First-principles data

Task: estimate the PBEsol+D3(BJ) result for Br substituting for Se (site 1 of 7) in a sheet of In₂Ga₆Se₇S (site fraction 1/14).
Answer: work function 3.77 eV

Q: What does HSE06 give for the (100) surface of GeS₂ (germanium(IV) sulfide) (space group Fdd2, no. 43) (d_slab = 9.2 Å)?
A: The theoretical band gap is 2.60 eV.
In the lab, bulk GeS2 (amorphous) shows an optical gap of 3.15 eV.

Q: What does r2SCAN give for the (100) surface of ZrNi₂Cu (space group I4/mmm, no. 139) (d_slab = 5.7 Å)?
A: The density of states within about 0.2 eV of the Fermi level is 0.927 states/eV per atom.

Task: estimate the r2SCAN result for the (010) surface of VPd₁₁ (space group Cmmm, no. 65) (d_slab = 11.6 Å).
Answer: mean distance to the nearest neighbour 2.675 Å, distance between the film's outermost nuclei 9.667 Å and shortest distance between two atoms 2.622 Å

Q: What does r²SCAN+rVV10 give for the (100) surface of CaLa₂Ni₂ (space group Cmmm, no. 65) (d_slab = 8.3 Å) (remark: doubtful: the cells may differ in a second way, such as a distortion that only some of them made, so their differences needn't come from the stated change)?
A: The work function is 2.42 eV.

Q: What does r²SCAN+D3(BJ) give for neutral interstitial O in YCuO₃ (space group Pnma, no. 62) (40-atom supercell, referenced to the pure elements)?
A: The formation energy is 1.77 eV.

Task: estimate the BEEF-vdW result for SrCu₁₂ (space group C2/m, no. 12).
Answer: density of states within about 0.4 eV of the Fermi level 0.319 states/eV per atom

Q: What does PBEsol give for Ta substituting for vanadium in a sheet of HfZrVS₆ (site fraction 1/4)?
A: The work function is 5.81 eV.

Q: What does SevenNet-0 (machine-learned potential) give for Ti4MnCo5 (space group P4/mmm)?
A: The elastic constant C44 is 47.02 GPa, the Poisson's ratio (Hill average) is 0.398, the longitudinal speed of sound in a polycrystal is 4.937 km/s, the transverse speed of sound in a polycrystal is 2.032 km/s and the elastic Debye temperature is 292.1 K.

Task: estimate the r2SCAN result for Mg₂YAu (space group F-43m, no. 216).
Answer: density of states within about 0.4 eV of the Fermi level 0.459 states/eV per atom

Q: What does LDA give for K substituting for Sr in SrBi₂O₄ (space group C2/m, no. 12) (site fraction 1/4)?
A: The net spin moment of the cell is 1 μB and the largest spin moment on one atom is 0.265 μB.

Task: estimate the HSE06+D3(BJ) result for As substituting for Se in CaCu₂Sb₂O₄Se₂ (space group P-1, no. 2) (site fraction 1/8) (remark: doubtful: this method may have relaxed the cell to another structure than the given one).
Answer: substitution energy 1.11 eV

Task: estimate the HSE06 result for Zr2GaN (space group R-3m).
Answer: volume 15.9 Å³ per atom

Task: estimate the DD-RSH-CAM result for chalcopyrite silver aluminium selenide.
Answer: theoretical widest gap near the Fermi level 2.824 eV and theoretical gap between filled and empty levels 2.824 eV
As measured, it has a band gap of 2.7 eV (powder, diffuse reflectance).

Task: estimate the r²SCAN+SOC result for the (110) surface of Sc₂RuBi (space group P4/mmm, no. 123) (d_slab = 4.6 Å).
Answer: density of states within about 0.2 eV of the Fermi level 0.720 states/eV per atom

Task: estimate the HSE06 result for N substituting for C (site 6 of 7) in Ti₂Si₅C₇ (space group R3m, no. 160) (14.3% N doping) (remark: doubtful: the run may have ended in a false, metastable or unconverged electronic or spin state).
Answer: theoretical widest gap near the Fermi level 0.754 eV, net spin moment of the cell 0.125 μB and largest spin moment on one atom 0.126 μB